C3H9N3O2 (space group P212121) by HSE06 → calculated band gap Eg 6.35 eV
AgCaSb (space group P63/mmc, no. 194) by HSE06 → calculated band gap Eg 0.17 eV
C6H8ClNO (space group P21/c, no. 14) by r2SCAN+rVV10 → calculated band gap Eg 3.40 eV
WV2S6 (space group C2/m, no. 12) by HSE06 → calculated band gap Eg 0.00 eV
SnAg2TeO6 (space group C2/m, no. 12) by HSE06 → calculated band gap Eg 0.95 eV
C8H10Br2N6O2Zn (space group P-1, no. 2) by HSE06 → calculated band gap Eg 4.49 eV
Pd4LaSb (space group Cmmm, no. 65) by HSE06 → calculated band gap Eg 0.00 eV
Ca5(PO4)3 (space group P63/m) by HSE06 → calculated band gap Eg 0.00 eV
Ba3As2 (space group I-42d, no. 122) by HSE06 → calculated band gap Eg 0.56 eV
Zr2Cr3Mn (space group C2/m) by r2SCAN → calculated band gap Eg 0.00 eV
Os2Ge3 (space group Pbcn) by HSE06 → calculated band gap Eg 1.28 eV
Co2Se2ICl (space group Pmm2, no. 25) by HSE06 → calculated band gap Eg 0.47 eV
NaK5O2Cl2 (space group Amm2, no. 38) by HSE06 → calculated band gap Eg 2.65 eV
In2Zn2Rh3 (space group C2/m, no. 12) by r2SCAN → calculated band gap Eg 0.00 eV
NbInB2O6 (space group Pmn21, no. 31) by HSE06 → calculated band gap Eg 3.26 eV
ReFrO4 (space group I41/a, no. 88) by r2SCAN → calculated band gap Eg 4.89 eV
Tutton salt K2Mg(SeO4)2·6H2O by HSE06 → calculated band gap Eg 6.25 eV
Ga2BiS4 (space group P4/nnc, no. 126) by HSE06 → calculated band gap Eg 3.30 eV
V3Hg2Cl8 (space group C2/m, no. 12) by r2SCAN+U+rVV10 → calculated band gap Eg 0.00 eV
Cr2ZrS4 (space group C2/m) by r2SCAN → calculated band gap Eg 0.00 eV
MoSr2O5 (space group C2/m, no. 12) by HSE06 → calculated band gap Eg 3.71 eV
YTb3S6 (space group R-3, no. 148) by r2SCAN+rVV10 (remark: 4f levels left out) → calculated band gap Eg 2.97 eV
AlVAsO6 (space group P42nm) by HSE06 → calculated band gap Eg 3.02 eV
La3ZnAlS7 (space group P63) by HSE06 → calculated band gap Eg 3.31 eV
Ti2ON2 (space group P1, no. 1) by HSE06 → calculated band gap Eg 2.03 eV
K2Y2PaSe6 (space group C2/m) by HSE06 → calculated band gap Eg 2.11 eV
CaAgCs2Cl6 (space group P4/mmm, no. 123) by HSE06 → calculated band gap Eg 0.00 eV
Sr3Y4S8 (space group C2/m) by HSE06 → calculated band gap Eg 0.00 eV
Ag2TlICl2 (space group P21/m, no. 11) by r2SCAN+rVV10 → calculated band gap Eg 2.60 eV
BaAsSe3 (space group Pna21, no. 33) by HSE06 → calculated band gap Eg 0.00 eV
Ba3Zn3TeO14P2 (space group P321, no. 150) by r2SCAN → calculated band gap Eg 3.74 eV
KSmGeSe4 (space group P21) by GW (G0W0 from r2SCAN) (remark: 4f levels left out) → calculated band gap Eg 3.16 eV [observed: band gap = 2.2 eV]